Simulation summary

HfZr3O8 [Amm2] (at 5 GPa) was studied in PET-MAD-S 1.6 (machine-learned potential), where its atomic volume equals 11.0 Å³/atom.

Nb1 Rb1 Se3 [No. 38] was studied in SevenNet-l3i5 (machine-learned potential), where its atomic volume equals 28.6 Å³/atom.

Within SevenNet-l3i5 (machine-learned potential), ScAlN2 [P4/mmm] (-1.2% biaxial strain in the (100) plane) is found to have an atomic volume of 10.0 Å³/atom.

Within PBE+U, F11 Hf2 Mn1 Tl1 [No. 12] is found to have an atomic volume of 16.6 Å³/atom.

Within PET-MAD-S 1.6+D3(BJ) (machine-learned potential), sinoite (disilicon dinitride oxide) (uniaxial strain ∥ [100]: -1.2%) is found to have an atomic volume of 11.7 Å³/atom. Experimentally, unstrained Si2N2O (Cmc21) has a volume of 11.82 Å³/atom (diffraction).

Hf1 Li2 O6 W1 [No. 146] (uniaxial strain ∥ [0001]: +1.2%) was studied in DFT-PBE, where its atomic volume equals 11.0 Å³/atom.

rock salt scandium(III) nitride [No. 225] was studied in DFT-PBE, where its atomic volume equals 11.5 Å³/atom. Experiment gives it a volume of 10.94 Å³/atom (diffraction).

cubic CsPbBr3 [Pm-3m] (+3% uniaxial strain along [110]) was studied in LAK, where its atomic volume equals 43.3 Å³/atom. Experiment gives unstrained CsPbBr3 (Pm-3m) a volume of 40.45 Å³/atom (diffraction).

Within DFT-PBEsol, Hg1 Os4 Pb1 [No. 187] is found to have an atomic volume of 16.5 Å³/atom.

ordered In₀.₅Ga₀.₅Se₀.₂₅Te₀.₇₅ [No. 42] (pressure: 4.5 GPa) was studied in MACE-MPA-0 (machine-learned potential), where its atomic volume equals 26.6 Å³/atom.

BiCoO₃ (bismuth cobaltate) [No. 161] was studied in DFT (LDA), where its atomic volume equals 10.7 Å³/atom.

rhombohedral trinickel disulphide was studied in DFT-r2SCAN, where its atomic volume equals 13.1 Å³/atom. In experiments on it, the volume is 13.60 Å³/atom (diffraction).

Within DFT-PBEsol, TiO₂ (titanium(IV) oxide) [No. 194] is found to have an atomic volume of 24.0 Å³/atom. In experiments on TiO2 (P42/mnm), the volume is 10.41 Å³/atom (diffraction).

SrMg2CO [P3m1] (-0.8% biaxial strain in the (10-10) plane) was studied in SevenNet-0 (machine-learned potential), where its atomic volume equals 15.7 Å³/atom.

Within PET-OMat-S (machine-learned potential), L12 MnPt3 [Pm-3m] is found to have an atomic volume of 15.1 Å³/atom. When it is measured, the volume is 14.80 Å³/atom (diffraction).

Pb2TiSnO6 [Fm-3m] (+3% uniaxial strain along [001]) was studied in CHGNet 0.3.0 (machine-learned potential), where its atomic volume equals 13.4 Å³/atom.